1. cubic Ba$_2$LuPO$_6$ in Fm$\bar{3}$m, on the lattice of Ba2LuSbO6: r2SCAN meta-GGA (remark: without LO-TO splitting) top zone-centre optical mode 603 cm-1
2. rhombohedral Bi$_2$Te$_3$, at 3 GPa: r2SCAN+D3(BJ) (remark: without LO-TO splitting) top zone-centre optical mode 152 cm-1; vs measured: Bi2Te3 (R-3m) at ambient pressure: highest zone-centre phonon 134 cm⁻¹ (single crystal, 298 K, A1g Raman mode, bulk, Raman spectroscopy)
3. InTiGa2 in P4/mmm: AM05 (remark: without LO-TO splitting) top zone-centre optical mode 226 cm-1
4. tetragonal La$_2$RhGa in P4/mmm: DFT (PBEsol) (remark: without LO-TO splitting) top zone-centre optical mode 134 cm-1
5. cubic Cs$_2$RbRhCl$_6$ in Fm$\bar{3}$m, +4.5% shear strain between [110] and [001]: DFT (PBEsol) (remark: without LO-TO splitting) top zone-centre optical mode 331 cm-1
6. monoclinic TiSe$_2$I$_2$ in C2/m, on the lattice of ZrSe2I2: HSE06+D3 (remark: without LO-TO splitting) top zone-centre optical mode 351 cm-1
7. Ba2LaAgF8 in I4/mmm: PET-MAD-S 1.6 (machine-learned potential) (remark: without LO-TO splitting) top zone-centre optical mode 390 cm-1
8. ceria (CeO$_2$) in Fm$\bar{3}$m, -4.5% biaxial strain in the (110) plane: LDA+U (remark: without LO-TO splitting) top zone-centre optical mode 540 cm-1; vs measured: unstrained CeO2 (fluorite, Fm-3m): highest zone-centre phonon 465 cm⁻¹
9. cubic RuPdP in F$\bar{4}$3m: r2SCAN meta-GGA (remark: without LO-TO splitting) top zone-centre optical mode 320 cm-1
10. BaPtAu4 in Cmmm: HSE06 hybrid DFT (remark: without LO-TO splitting) top zone-centre optical mode 169 cm-1
11. tetragonal WRu$_2$Ni in P4/mmm, +1% uniaxial strain along [001]: DFT (PBEsol) (remark: without LO-TO splitting) top zone-centre optical mode 233 cm-1
12. tetragonal Ni$_2$GeS$_4$ in I$\bar{4}$2m: DFT (PBEsol) (remark: without LO-TO splitting) top zone-centre optical mode 385 cm-1
13. tetragonal CaZn$_2$In in P4/mmm, on the lattice of CaAu2In: GAM (remark: without LO-TO splitting) top zone-centre optical mode 206 cm-1
14. tetragonal SrPd$_2$As$_2$ in I4/mmm, on the lattice of SrCo2As2: r2SCAN meta-GGA (remark: without LO-TO splitting) top zone-centre optical mode 208 cm-1
15. orthorhombic Sn$_3$Ge$_2$ in Imm2: GFN1-xTB (tight binding) (remark: without LO-TO splitting) top zone-centre optical mode 229 cm-1
16. CaF2-type PtGa$_2$: r2SCAN meta-GGA (remark: without LO-TO splitting) top zone-centre optical mode 167 cm-1
17. SrMoF6 in R-3: r2SCAN meta-GGA (remark: doubtful: the run may have ended in a false, metastable or unconverged electronic or spin state; without LO-TO splitting) top zone-centre optical mode 641 cm-1
18. hexagonal LiVTe$_2$ in P6$_3$/mmc, -1% biaxial strain in the (0001) plane: BEEF-vdW (remark: doubtful: the result may have an error that comes from the set-up or the analysis; without LO-TO splitting) top zone-centre optical mode 293 cm-1
19. trigonal InAl$_2$NP$_2$ in P3m1: PET-OMat-S (machine-learned potential) (remark: without LO-TO splitting) top zone-centre optical mode 670 cm-1
20. rhombohedral Cd$_2$Hg$_3$S$_5$ in R3m: MACE-MPA-0 (machine-learned potential) (remark: without LO-TO splitting) top zone-centre optical mode 268 cm-1
21. orthorhombic InGa$_2$AlAs$_4$ in Pmm2, +2.4% biaxial strain in the (100) plane, other dimensions held: DFT (PBEsol) (remark: without LO-TO splitting) top zone-centre optical mode 347 cm-1
22. antiperovskite Lu$_3$AlC: SevenNet-l3i5 (machine-learned potential) (remark: without LO-TO splitting) top zone-centre optical mode 398 cm-1
23. cubic LiTaIrAl in F$\bar{4}$3m, +1.5% biaxial strain in the (001) plane: r2SCAN meta-GGA (remark: without LO-TO splitting) top zone-centre optical mode 453 cm-1
24. orthorhombic Ba$_2$SrO$_3$ in Cmcm: DFT (PBEsol) (remark: without LO-TO splitting) top zone-centre optical mode 443 cm-1